Simulation summary

## LiBeBO3 (space group P21)
r²SCAN results
cell volume per atom: 7.1 Å³ per atom
measured: LiBeBO3 (P-1): volume 8.54 Å³/atom (293 K, diffraction)

## Cs2Ra2V3F12 (cesium radium vanadium fluoride) (space group R-3, no. 148)
r2SCAN+rVV10 results
cell volume per atom: 16.5 Å³ per atom

## sodium tetrafluoroborate (NaBF4) (space group I-4, no. 82)
GGA-PBE results
cell volume per atom: 22.4 Å³ per atom
measured: NaBF4 (Cmcm): volume 12.11 Å³/atom (diffraction)

## B2O6RbTa (space group Pmn21, no. 31)
GGA-PBE results
cell volume per atom: 14.6 Å³ per atom

## lithium nitridoferrate(II) (Li4FeN2) (space group Immm, no. 71)
r²SCAN results
cell volume per atom: 12.4 Å³ per atom

## Cl4ITl (space group C2/c, no. 15)
r²SCAN results
cell volume per atom: 40.3 Å³ per atom

## AlH6O12U3 (space group R-3, no. 148)
r2SCAN+U results
cell volume per atom: 11.9 Å³ per atom

## Na2PbTiO4 (sodium lead titanium oxide) (space group C2, no. 5), non-spin-polarized
r²SCAN results
cell volume per atom: 15.3 Å³ per atom

## BeCN2 (space group Pbcm, no. 57)
r²SCAN results
cell volume per atom: 9.3 Å³ per atom

## Eu2H2Se (space group P-3m1, no. 164)
GGA-PBE results
cell volume per atom: 20.1 Å³ per atom

## CsNb2O4 (cesium niobium oxide) (space group Pmm2, no. 25)
r²SCAN results
cell volume per atom: 16.1 Å³ per atom

## O6TeV2 (space group C2/c, no. 15)
r2SCAN+rVV10 results
cell volume per atom: 11.7 Å³ per atom